Simulation summary

ReK3H6 (space group Fm-3m) | r²SCAN | partial charge on hydrogen from Bader analysis -0.55 e
AuBiOSe (space group Cmme) | HSE06+D3 | magnetic moment per atom 0.0 μB/atom
PtNi4SrSb3 (space group Amm2) | r²SCAN | calculated E_gap 0.0 eV
LuAuSi (space group P-6m2) | r²SCAN | atomic volume 19 Å³ per atom; vs measured: volume = 18.79 Å³/atom (diffraction)